At the PBE level, trigonal CdGe$_2$SnTe$_5$ (P3m1, #156) (with the lattice vectors of ZnGe$_2$SnTe$_5$) shows a density of states within about 0.2 eV of the Fermi level of 0.561 states/eV per atom.

According to PBE+U, orthorhombic EuNd$_2$Ta$_2$O$_9$ (Cmc2$_1$, #36) has a volume of 14.4 Å³ per atom.

According to PBE, In6PAs2Sb3 (Cm) (-0.5% biaxial strain in the (100) plane) has a volume of 26.5 Å³ per atom.

At the PBE level, PtCdPb (P-43m) shows a density of 11.70 g/cm³, a mean distance to the nearest neighbour of 2.862 Å and a lattice constant a of 6.637 Å.

At the rev-vdW-DF2 level, orthorhombic PdNi$_5$Sn$_2$ (Pmm2, #25) shows a density of states within about 0.2 eV of the Fermi level of 0.671 states/eV per atom.

At the PBE level, hexagonal ZrMoN$_2$ (P$\bar{6}$m2, #187) shows a lattice constant a of 3.658 Å, a lattice constant c of 4.462 Å, a density of 6.911 g/cm³ and a mean distance to the nearest neighbour of 2.112 Å.

At the PBEsol level, Sc2PbSnO6 (R-3) shows a volume of 14.1 Å³ per atom.

According to vdW-DF-cx, cubic BaTiO$_3$ (+1% [110] uniaxial strain) has a calculated band gap of 1.72 eV. When unstrained BaTiO3 (Pm-3m) is measured, the band gap is 3.41 eV (thermal gap from high-temperature equilibrium conductivity (above 600 C), conductivity minimum vs PO2).

According to PBEsol, orthorhombic Zr$_3$GeO$_8$ (Cmmm, #65) has a volume of 11.9 Å³ per atom. In the lab, Zr3GeO8 (I-42m) shows a volume of 10.91 Å³/atom (diffraction).

At the PET-OMat-S (machine-learned potential) level, L10 PtZn (P4/mmm, #123) ((001)-plane biaxial strain: -2%) shows a lowest optical phonon at the zone centre (negative if imaginary) of 146.1 cm⁻¹.

At the PET-OMat-S (machine-learned potential) level, tetragonal Ni$_5$Cd$_4$Ga (P4/m, #83) shows a formation energy of -0.05 eV per atom.

At the PBE level, cubic In$_4$AsP$_3$ (P$\bar{4}$3m, #215) shows a density of 4.785 g/cm³, a mean distance to the nearest neighbour of 2.598 Å, a lattice constant a of 6.015 Å and a mean distance from the In site to its 4 nearest neighbours of 2.605 Å.

At the LDA level, tetragonal CdSc$_2$S$_4$ (I$\bar{4}$, #82) shows a volume of 24.1 Å³ per atom.

At the PBE level, cubic PbHfO$_3$ (Pm$\bar{3}$m, #221) shows a calculated band gap of 2.37 eV. As measured, PbHfO3 (perovskite, Pbam) has a band gap of 3.4 eV (optical measurement).

According to MACE-MPA-0 (machine-learned potential), orthorhombic Hf$_2$TiO$_6$ (Immm, #71) has a volume of 10.4 Å³ per atom.

At the HSE06@PBE level, Pb2AlNbO6 (Pmm2) (-1.5% biaxial strain in the (001) plane) shows a calculated smallest direct gap of 3.128 eV.

At the PBEsol level, cubic LiCuS (F$\bar{4}$3m, #216) (remark: without LO-TO splitting) shows a highest zone-center phonon frequency of 390 cm⁻¹.

At the rev-vdW-DF2 level, hexagonal MoReS$_4$ (P$\bar{6}$m2, #187) shows a density of states within about 0.2 eV of the Fermi level of 0.566 states/eV per atom, a spin polarisation near the Fermi level of 11.59 % and a largest spin moment on one atom of 0.325 μB.

According to HSEsol, tetragonal HfTiSn$_2$O$_8$ (I$\bar{4}$2m, #121) has a calculated smallest direct gap of 4.011 eV.

According to r2SCAN, orthorhombic GaAl$_3$N$_4$ (Pmm2, #25) has a volume of 10.7 Å³ per atom.

At the r2SCAN level, monoclinic GeSO$_3$ (P2$_1$/m, #11) shows a hole mass (harmonic mean over directions) of 1.541 m_e.

According to GFN1-xTB (tight binding), Co2NiSi6 (P-3m1) (-3.6% biaxial strain in the (0001) plane) has an energy relative to the unstrained cell of 23.75 meV/atom and a mean in-plane stress, positive in tension of -4.725 GPa.

According to WC, stannite Cu$_2$HgSiTe$_4$ (I$\bar{4}$2m, #121) (remark: doubtful: the gap is so narrow that the bands may be crossed or inverted) has a calculated band gap of 0.06 eV.

According to PBE+U, tetragonal K$_5$Co$_2$FeO$_6$ (I$\bar{4}$2d, #122) has a formation energy of -1.54 eV per atom.